Crystal, Space group, Case, expt., Functional, Remark, Formation energy [eV atom⁻¹]
In3AsP2, P4mm, -, -, PBE+D4, doubtful: it includes the strain energy of another functional's geometry, -0.04
vacancy-ordered double perovskite Cs2PbCl6, -, -, -, PBE, -, -1.38
1T-SnSe2, -, "ultrathin sheet, 1 layer", -, PBE+D3, -, -0.25
WC-type NbN, P-6m2, -, NbN (phase not stated): formation enthalpy = -59 kcal/mol (298 K), PBEsol, doubtful: it includes the strain energy of another functional's geometry, -1.56
rock salt ZrN, -, -, "formation enthalpy = -365.3 kJ/mol (fcc metal lattice, 298 K)", PBE, doubtful: it includes the strain energy of another functional's geometry, -1.77
Al2AsI, Cm, -, -, rVV10, -, -0.31
Zn5S2Se2Te, Imm2, -, -, MACE-MPA-0 (machine-learned potential), -, -0.68
orthorhombic MoO3, -, "ultrathin sheet, 1 layer", -, LDA, doubtful: it includes the strain energy of another functional's geometry, -2.02
FePtNi2 intermetallic, Pmmm, -, -, PBEsol, -, -0.09
ordered Zr0.5Ti0.5O2, C2/m, -, "ZrTiO4 (alloy, Pbcn): formation enthalpy = -2024 kJ/mol (298.15 K, oxide-melt solution calorimetry)", PBEsol, -, -3.30
LaYTa2O8, Cm, -, -, PBEsol, -, -3.24
SnSi6C7, R3m, -, -, r2SCAN, doubtful: it includes the strain energy of another functional's geometry, -0.11
Ta3Nb3AsP5, Cm, -, -, r2SCAN, -, -0.99
ordered PdTe0.5S1.5, P21, -, -, PET-OMat-S (machine-learned potential), -, -0.15
WMoTe4, Pmn21, "sheet, 1 layer", -, optB88-vdW, doubtful: it includes the strain energy of another functional's geometry, 0.02
VSiC2, P3m1, -, -, PBE, -, 0.07
BaMgC2O6, R-3m, -, "formation enthalpy = -2351 kJ/mol (powder, 298.15 K, temperature dependence of the solubility product)", r²SCAN+D4, doubtful: it includes the strain energy of another functional's geometry, -2.39
PtNiSi2 (platinum nickel silicide), Pmn21, -, -, PBEsol, doubtful: it includes the strain energy of another functional's geometry, -0.62
ferroelectric NaNO2, -, -, formation enthalpy = -358.65 kJ/mol (298 K), LAK, doubtful: it includes the strain energy of another functional's geometry, -0.99
KNa2SbS4, I-42m, -, -, PBEsol, -, -0.82
PtSeS, P21/c, -, -, PBEsol, -, -0.29
Bi3Sb3Se3Te5S, -, ultrathin sheet, -, r2SCAN, doubtful: it includes the strain energy of another functional's geometry, -0.26
Sc2GaN3, Cmc21, -, -, revPBE, -, -1.31
ordered W0.5Mo0.5Si2, Imma, -, -, SevenNet-0 (machine-learned potential), -, -0.49
In2TeSe, R3m, -, -, PBE+D3(BJ), -, -0.36
Ga6PAs2Sb3, Pm, -, -, PET-OMat-S (machine-learned potential), -, -0.22
MgFeF4, Cmmm, -, -, LDA, doubtful: it includes the strain energy of another functional's geometry, -2.84
ordered Ta0.5Nb0.5, Cmme, -, -, optB88-vdW, doubtful: it includes the strain energy of another functional's geometry, 0.00
Sb2Ga2Se4TeS, Pm, -, -, r²SCAN+rVV10, doubtful: it includes the strain energy of another functional's geometry, -0.34
Si3CGe2, P3m1, -, -, MACE-MPA-0 (machine-learned potential), -, 0.31
InAlCTe, R3m, -, -, PBE+D4, doubtful: it includes the strain energy of another functional's geometry, 0.33
NbWMo intermetallic, P3m1, -, -, SevenNet-l3i5 (machine-learned potential), -, -0.11